ZnSiN2 in P3m1, neutral Si vacancy, 36-atom cell by PBE => largest shift of a host atom 1.393 Å
SnSi3 in R-3m, neutral Sn_i defect, in the tin-rich limit, using a cell of 32 atoms by WC (remark: doubtful: it includes the strain energy of another functional's geometry) => formation energy 2.94 eV
alpha-Rh2O3 (0001), 4.6 Å thick film by optB88-vdW => electron affinity 5.00 eV
Pb2Ge2Se2STe3 in Cm by LDA => density 7.277 g/cm³, mean distance to the nearest neighbour 2.671 Å, lattice constant a 19.59 Å, lattice constant b 3.966 Å, lattice constant c 6.834 Å, β of the conventional cell 103.2 °
ZnMgO2 in Pmma, Al_Zn defect, biaxial strain: +2%, strain plane: (100) ({0001} in the hexagonal basis), Al doping level: 12.5% by LDA => theoretical widest gap near the Fermi level 1.469 eV, theoretical gap between filled and empty levels 0.000 eV; vs measured: Mg0.5Zn0.5O (alloy): band gap 4.5 eV (film, metastable solid solution)
FeNi3, thin film exposing the (111) face, ~8 Å thick by PBEsol => density of states within about 0.2 eV of the Fermi level 0.818 states/eV per atom, largest spin moment on one atom 2.912 μB
Cu3InO2 in P2, N_O defect (4-fold site), 12.5% N substitution by PBE => mean distance from the doped site to its 4 nearest neighbours 1.838 Å, change in volume per atom -6.426 %
Mn2SSe in R-3m, Sb substituting for Se, 1 in 7 by PET-OMat-S (machine-learned potential) => substitution energy 1.22 eV
zinc-blende GaP in F-43m, neutral Ga vacancy, 32-atom cell, Ga-rich by PBEsol => formation energy 4.40 eV
InAlSc2N4 in Pmm2 by LDA => highest zone-centre vibration of the computed cell 674.5 cm⁻¹
CuCrSe2 in R3m, (11-20) surface, 3.7 Å film by PBEsol => density of states within about 0.2 eV of the Fermi level 0.471 states/eV per atom, spin polarisation near the Fermi level 100 %, largest spin moment on one atom 2.810 μB
hexagonal delafossite ScCuO2 (11-20), 6.4 Å thick film by PBEsol => electron affinity 2.17 eV
LiGa3 in R-3m, neutral H_i defect, 36-atom supercell at -1.6% (111) epitaxial strain by PBE => density of states within about 0.4 eV of the Fermi level 0.328 states/eV per atom
Ga5AlN6 in P31m, (10-10) surface, 4.8 Å film by PBEsol => electron affinity 4.22 eV
MoTaAs2I2 in Cm, two-dimensional (2D) nanosheet, 2 monolayers by PBE+D3(BJ) => mean distance to the nearest neighbour 2.633 Å, height between the outermost atoms 9.918 Å, mean spacing of the layers 6.376 Å
BiSbS3 in Pnma, two-dimensional (2D) nanosheet, layer count 1 by PET-MAD-S 1.6+D3(BJ) (machine-learned potential) => cleavage energy 0.52 J/m2
CdZn2MgO4 in Pm by PBEsol (remark: doubtful) => static dielectric constant 10.5
Nb2CN in Imm2, S_N defect, 25% S substitution by LDA => density of states within about 0.4 eV of the Fermi level 0.460 states/eV per atom
SnAgLi2 in Fm-3m, Pb_Sn defect, on 1 of 8 sublattice sites by LDA => lattice constant a 6.329 Å, mean distance from the doped site to its 8 nearest neighbours 2.764 Å, change in volume per atom 0.775 %
TiHfO4 (100) in Pmma, 7.8 Å thick film by PBEsol => theoretical band gap 2.39 eV; vs measured: TiHfO4 (orthorhombic, Pbcn): optical gap 3.42 eV (film, annealed, indirect allowed transition, XPS Hf:Ti 0.38:0.62, optical absorption)
rutile TiO2 (100), 11.6 Å thick film by r2SCAN+rVV10 => ionization energy 8.03 eV; vs measured: TiO2 (P42/mnm): ionisation energy 8.2 eV ((110) face)
Pt3Cd (111) in Pm-3m, 9.2 Å thick film by PBEsol => mean distance to the nearest neighbour 2.766 Å, distance between the film's outermost nuclei 7.415 Å, shortest distance between two atoms 2.751 Å
Zn5S4Te (100) in I-4m2, 5.9 Å thick film by PBEsol => mean distance to the nearest neighbour 2.310 Å, shortest distance between two atoms 2.266 Å
Se8S in P1 by PBEsol+D3 => mean electron effective mass 0.11 m_e
GaInSe3 in R3m by PBE+D3(BJ) => volume 25.4 Å³/atom
NiTiS2 (010) in Imm2, 16.9 Å thick film by r2SCAN => work function 4.93 eV
anti-CdCl2-type Cs2O (11-20), 10.3 Å thick film by HSE06@PBE => theoretical band gap 2.06 eV; vs measured: bulk Cs2O (R-3m): band gap 2.0 eV (approximate)
2H-MoTe2, two-dimensional (2D) nanosheet, 2 monolayers by LDA (VWN) (remark: doubtful) => hole mass (harmonic mean over directions) 6.231 m_e
Li3AgBe4P4 in I4mm, neutral P vacancy (site 1 of 3), 24-atom cell by PBE => mean outward shift of the defect site's first shell of neighbours -0.142 Å, largest shift of a host atom 2.206 Å
NbTa2N3 in P-6m2, neutral Nb_Ta defect, 24-atom supercell, referenced to the pure elements by PBE => formation energy -0.06 eV
AlGa3In2As3P3 in Cm by HSE06 => theoretical band gap 1.60 eV
SnGeTe2 in P4/mmm by r2SCAN (remark: doubtful: it includes the strain energy of another functional's geometry) => formation energy -0.10 eV/atom